When hexagonal Hf9Ru4Fe in No. 194 is calculated with PBE, the cell volume per atom is 18.8 Å³/atom.
When tetragonal Ca2SnPBr3 in No. 123 is calculated with PET-OMat-S (machine-learned potential), the formation enthalpy is -1.40 eV/atom.
When Cu3Au-type PdCu3 (-1% (001) biaxial strain) is calculated with PBEsol (remark: doubtful), the average vF is 6.972 10⁵ m/s.
When orthorhombic W3MoS8 in No. 25 (-1.2% (010) biaxial strain) is calculated with GW (G0W0 from PBE), the computed smallest valence-to-conduction band gap at the same k-point is 1.779 eV. When Mo0.25W0.75S2 (alloy, P63/mmc) is measured, the band gap is 2.27 eV (1 layer, 300 K, scanning tunnelling spectroscopy).
When trigonal Ga4TeSeS2 in No. 156 is calculated with PBE+D3(BJ) (remark: without LO-TO splitting), the ω_max(Γ) is 328 cm⁻¹.
We ran PBEsol on stannite Cu2ZnGeTe4 (uniaxial strain ε = -1.5% along [001]) and found that its lowest optical phonon frequency at Γ (imaginary shown as negative) is 50.40 cm⁻¹.
When tetragonal Ca2Zr2Ni3O8 in No. 139 is calculated with PBE (remark: doubtful: it includes the strain energy of another functional's geometry), the formation enthalpy is -1.91 eV/atom.
We ran PBEsol on monoclinic GeSi3O8 in No. 5 (+0.8% (001) biaxial strain) and found that its first-shell Ge bond distance (max.) is 1.743 Å and its relative change in the (001) interplanar spacing is 0.104 %.